Crystal  Space group  Case  Functional  Remark  Result  experimental value
Cr4PtPd2Ni3  P4mm, No. 99  -  GGA-PBEsol  not the ground state  elastic constant C13 194.8 GPa; elastic constant C33 348.0 GPa; elastic constant C44 140.5 GPa; Poisson's ratio (Hill average) 0.307; longitudinal speed of sound in a polycrystal 6.088 km/s; transverse speed of sound in a polycrystal 3.213 km/s  -
InGa2Al3As6  P3m1  -  rSCAN  -  energy of formation -0.52 eV/atom  -
PdPtZnTe6  P312  -  HSEsol  -  computed band gap 0.00 eV  -
χ-WCo3  -  +1.6% biaxial strain parallel to (10-10), zero out-of-plane strain  HSE06  -  density of states within about 0.2 eV of the Fermi level 0.427 states/eV per atom; spin polarisation near the Fermi level 54.92 %; largest spin moment on one atom 1.487 μB  -
arsenic monosulfide  P6_3/mmc, No. 194  -  r²SCAN  -  density of states within about 0.2 eV of the Fermi level 0.431 states/eV per atom; mean Fermi velocity 9.578 10⁵ m/s  -
C2H2N2S  Pnma  at 8 GPa  HSE06+D3(BJ)  -  computed band gap 2.83 eV  -
YHfSb  P4/nmm  -  HSE06  -  computed band gap 0.00 eV  -
Ti3Nb3CN5  P3m1, No. 156  -  MACE-MPA-0 (machine-learned potential)  -  elastic constant C44 169.2 GPa; Poisson's ratio (Hill average) 0.301; longitudinal speed of sound in a polycrystal 8.315 km/s; transverse speed of sound in a polycrystal 4.440 km/s; elastic Debye temperature 677.3 K  -
Lu3CuGeS7  P63  at 7.5 GPa  HSE06  -  computed band gap 2.80 eV  -
PdNiSn2  P4mm, No. 99  -  RPA@r²SCAN  -  energy of formation -0.27 eV/atom  -
barium digermanide  P6/mmm, No. 191  -  r²SCAN  -  volume 28.3 Å³/atom  BaGe2 (I41/amd): volume 27.76 Å³/atom (diffraction)
La2MnIr2  C2/m  -  HSE06  -  computed band gap 0.00 eV  -
IrNi3Cu3  I4mm, No. 107  -  GGA-PBEsol  doubtful  net moment 0.23 μB/atom  -
lithium orthovanadate  P2/c, No. 13  -  HSE06  -  lattice constant a 5.002 Å; lattice constant b 5.809 Å; lattice constant c 4.882 Å; density 3.359 g/cm³; mean distance to the nearest neighbour 1.857 Å; β of the conventional cell 108.9 °  -
Na2MgIBr3  Immm, No. 71  P = 1.5 GPa  SCAN0  -  computed band gap 5.31 eV  -
TaMoSi2C4  P3m1  at 2 GPa  HSE06  -  computed band gap 0.00 eV  -
Zr4MoN4  I4/m, No. 87  -  PBEsol+DMFT  -  largest lasting moment of a d shell in the paramagnet 0.123 μB; largest instantaneous moment of a d shell 1.728 μB; mass enhancement of the quasiparticles 1.082  -
PdGeS  Pca2_1, No. 29  -  HSE06  -  energy of formation -0.52 eV/atom  -
CdZn3SnO6  R3m  +6.75% shear strain between [1-100] and [0001]  WC  -  computed band gap 0.00 eV  -
BeCd3Te3S  R3m  -  r²SCAN  -  hole mass (harmonic mean over directions) 0.434 m_e  -
Mg3La3Pt2Pd  P-62m, No. 189  -  PET-OMat-S (machine-learned potential)  -  bulk modulus 65 GPa  -
hafnium dioxide  Pbca, No. 61  -  TPSS  -  mean electron mass 0.92 m_e  -
CuCo5  Cmmm, No. 65  -  GGA-PBEsol  -  volume 10.5 Å³/atom  -
NbPtS4  P2/m, No. 10  -  rVV10  -  energy of formation -0.68 eV/atom  -